Calculations on trigonal TiCo₂Cu in P3m1 with GGA-PBEsol yield a net magnetization of 0.74 μ_B/atom.
With GGA-PBE, we obtain for orthorhombic ZnMnTe₂ in Pmmm (+2.25% biaxial strain parallel to (010)) a net magnetization of 0.00 μ_B/atom.
Calculations on Ca3CrMnO6 in R-3c with r2SCAN meta-GGA yield a net magnetization of 0.64 μ_B/atom.
Calculations on Fe3PdN in Pm-3m (on the lattice of Fe3NiN) with GGA-PBE yield a net magnetization of 1.57 μ_B/atom.
With GGA-PBE, we obtain for VWO5 in I4mm (at 3 GPa) (remark: doubtful) a net magnetization of 0.03 μ_B/atom.
Calculations on orthorhombic YHfFe₂Co₂ in Imm2 with DFT-LDA yield a net magnetization of 0.74 μ_B/atom.
Experiment gives unstrained Ni0.5Pt0.5 (alloy, Fm-3m) a saturation moment per atom of 0.22 μB (average moment per atom). With DFT-LDA, we obtain for NiPt in R-3m (-1% biaxial strain in the (0001) plane) a net magnetization of 0.48 μ_B/atom.
Calculations on hexagonal BeCe₂As₂Te in P-6m2 (at 6 GPa) with GGA-PBEsol yield a net magnetization of 0.29 μ_B/atom.
Calculations on tetragonal Mn₂ZnAl in P4/mmm (+2.25% [110]/[001] shear strain) with GGA-PBE yield a net magnetization of 1.26 μ_B/atom.
In experiments on unstrained Ni0.75Pd0.25 (alloy, Fm-3m), the saturation moment per atom is 0.59 μB. With r2SCAN meta-GGA, we obtain for PdNi3 in P4/mmm (-3.6% uniaxial strain along [110]) a net magnetization of 0.64 μ_B/atom.
Calculations on CsCuBr3 in P63/mmc with GGA-PBEsol (remark: doubtful) yield a net magnetization of 0.12 μ_B/atom.
With r2SCAN meta-GGA, we obtain for monoclinic Rb₃NiGe₂O₇ in C2/c a net magnetization of 0.23 μ_B/atom.
With GGA-PBE, we obtain for cubic Hf₉Mn₆CoIn₁₄ in Fm-3m a net magnetization of 0.17 μ_B/atom.
With LAK, we obtain for cubic VNi₃N in Pm-3m a net magnetization of 0.50 μ_B/atom.
With GGA-PBE, we obtain for orthorhombic K₅Mn₂Tl₁₁ in Amm2 a net magnetization of 0.42 μ_B/atom.
With GGA-PBEsol, we obtain for orthorhombic PbCo₂CO in Fmmm a net magnetization of 0.02 μ_B/atom.
Calculations on orthorhombic GdNiPb in Pnma with PBE+U yield a net magnetization of 2.40 μ_B/atom.
Calculations on rhombohedral BiFe₂AlO₆ in R3 (-4.5% biaxial strain parallel to (0001)) with GGA-PBE yield a net magnetization of 0.00 μ_B/atom.
With GGA-PBE, we obtain for TiCoGe in P-62m (+2.4% biaxial strain in the (11-20) plane, other dimensions held) a net magnetization of 0.09 μ_B/atom.
Calculations on monoclinic Co₅Ge₂Si₃ in C2/m with WC yield a net magnetization of 0.18 μ_B/atom.
With GGA-PBE, we obtain for TiVO4 in I-4m2 a net magnetization of 0.16 μ_B/atom.
Calculations on MnPtPdNi in Pmmm (+3.6% shear strain between [001] and [100]) with DFT-LDA yield a net magnetization of 1.05 μ_B/atom.
With r2SCAN+rVV10, we obtain for cubic Cs₂AgTiF₆ in Fm-3m a net magnetization of 0.10 μ_B/atom.
Calculations on FeCoF4 in Cmmm (-2.4% uniaxial strain along [010]) with HSE06 hybrid DFT yield a net magnetization of 0.17 μ_B/atom.